Computed values

C$_6$H$_8$O$_4$ (P1), P = 1 GPa | HSE06+D3 | calculated smallest direct gap: 4.895 eV | directionally averaged hole effective mass (harmonic mean): 4.183 m₀
Ga$_2$CuFe (P4/mmm), uniaxial ε_[001] = +2.4%, ε$_⊥$ = 0 | GGA-PBEsol | orbital magnetic moment of the most magnetic element: 0.078 Bohr magnetons | strain-induced change in total energy: 3.379 meV atom⁻¹ | uniaxial stress (+ tensile, − compressive): 3.873 GPa
ordered RbKAgAs$_{0.5}$P$_{0.5}$ (P1), P1 configuration, 50% heteroatomic pairs | r²SCAN | energy difference ΔE with respect to the Pm ordered configuration: 0.263 meV atom⁻¹
Bi$_4$Pt$_4$Zr$_2$Hf (I-42m) | PET-OMAD-S (machine-learned potential) (remark: without LO-TO splitting) | highest optical phonon frequency at Γ: 191 1/cm
ordered SrTe$_{0.75}$S$_{0.25}$ (Pm-3m) | GGA-PBEsol | minimum optical phonon frequency ω$_{min}$ at the Γ point (imaginary modes negative): 27.51 1/cm | mean clamped-ion dielectric constant: 5.939 | static refractive index n(0) averaged over directions: 2.437 | optical anisotropy Δn (n$_e$ − n$_o$): 0.000
Co$_3$NiRu$_3$ (R3m) | GGA-PBEsol | cell volume per atom: 11.8 Å³ per atom
IrBa$_3$O$_5$ (Immm) | MACE-MPA-0 (machine-learned potential) | cell volume per atom: 17.3 Å³ per atom
Mo$_2$Ag$_2$O$_7$ (P-1), biaxially strained by +1% in the (100) plane | GW (G₀W₀@r2SCAN) | calculated smallest direct gap: 3.653 eV [experimental value: unstrained Mo2Ag2O7 (P-1): smallest direct gap = 2.71 eV (diffuse reflectance)]
Pb$_4$Ir$_3$ (R-3m) | GGA-PBEsol | near-Fermi-level density of states (DOS, window half-width ≈ 0.2 eV): 0.532 states/eV per atom
ordered W$_{0.5}$Mo$_{0.5}$Se$_{0.5}$Te$_{1.5}$ (P-6m2) | rev-vdW-DF2 | cell volume per atom: 24.1 Å³ per atom
Bi$_2$PrZn$_3$ (P-3m1), biaxially strained by +2.4% in the (0001) plane | SOGGA | near-Fermi-level density of states (DOS, window half-width ≈ 0.2 eV): 1.569 states/eV per atom | near-E$_F$ spin polarization: 79.46 % | largest local spin magnetic moment μ$_{spin}$: 2.115 Bohr magnetons
Zn$_2$Ba (C2/c) | r²SCAN (remark: doubtful: it includes the strain energy of another functional's geometry) | ΔH$_f$: -0.18 eV atom⁻¹
Cu2ZnGeTe3Se (Cm), Cm order with 50% unlike pairs | r²SCAN | calculated bandgap: 0.00 eV
Zn5STe4 (R-3m) | GGA-PBEsol (remark: doubtful) | near-Fermi-level density of states (DOS, window half-width ≈ 0.2 eV): 0.363 states/eV per atom
AlNb$_3$N$_2$ (P6$_3$/mmc), biaxially strained by -1% in the (0001) plane | r2SCAN+SOC | cell volume per atom: 13.0 Å³ per atom
AgBGeS4 (I-4) | PBEsol+D3(BJ) | calculated smallest direct gap: 2.052 eV